DFT results

Measurements on CsGeBr3 (R3m) find a = 7.899, c = 9.998 Å (powder X-ray diffraction). According to HSE06 hybrid DFT, rhombohedral CsGeBr3 (R3m) has a density of 3.905 g/cc, a mean nearest-neighbour distance of 2.828 Å, a unit-cell parameter a of 7.999 Å, a c of 10.25 Å and an average distance from the Br site to its first coordination shell of 2.534 Å. At the GGA-PBEsol level, InGaAl₃P₅ (Imm2) (remark: doubtful) shows an electron effective mass of 0.34 m₀. According to DFT-LDA, γ-TiAl (P4/mmm) (-1% uniaxial strain along [001]) has a DOS within ~0.2 eV of E_F of 0.910 states/eV per atom, a mean Fermi velocity ⟨v_F⟩ of 3.648 10⁵ m/s, a strain energy of 0.448 meV/atom and a uniaxial stress (tension positive) of -0.947 GPa. At the optB88-vdW level, Ti₃In (P4/mmm) shows a volume per atom of 18.1 A^3/atom. According to r2SCAN meta-GGA, MgHgTe₂ (I4̄2d) has a ΔH_f of -0.62 eV/atom. At the r2SCAN meta-GGA level, Mg₃Sc₄Ir (P4/mmm) shows a spin polarization near the Fermi level of 9.22 %. According to GGA-PBEsol, Cs4AuIBrCl (P2/m) has an average ε_∞ of 2.966 and a static refractive index n(0) averaged over directions of 1.722. According to GGA-PBEsol, KCaCoH₆ (F4̄3m) (remark: without LO-TO splitting) has a highest-frequency Γ mode without LO–TO splitting of 1827 1/cm. At the HSE06 hybrid DFT level, IrAl₂ (P6̄2m) shows a ΔH_f of -0.92 eV/atom. At the HSE06 hybrid DFT level, Cs₂TeCl₂Br₄ (I4/mmm) (constrained to the Rb₂TeCl₂Br₄ lattice) shows a calculated lowest direct bandgap of 3.107 eV. According to AM05, TaPt6Al (P4/mmm) has a ΔH_f of -0.74 eV/atom. At the GGA-PBEsol level, LaLu₄AgS₈ (R3m) shows a ΔH_f of -1.80 eV/atom. At the rSCAN level, MoAl₃ (P6₃/mmc) shows a DOS within ~0.2 eV of E_F of 0.683 states/eV per atom. According to MACE-MPA-0 (machine-learned potential), YAu₂AgGa₂ (P3̄m1) (remark: without LO-TO splitting) has a highest-frequency Γ mode without LO–TO splitting of 167 1/cm. At the MS1 level, Y₄InGa₃Se₂ (Pm) shows a DOS within ~0.4 eV of E_F of 0.232 states/eV per atom. At the QSGW level, IO2F (Cc) (+1% biaxial strain in the (010) plane) shows a calculated energy gap of 5.01 eV.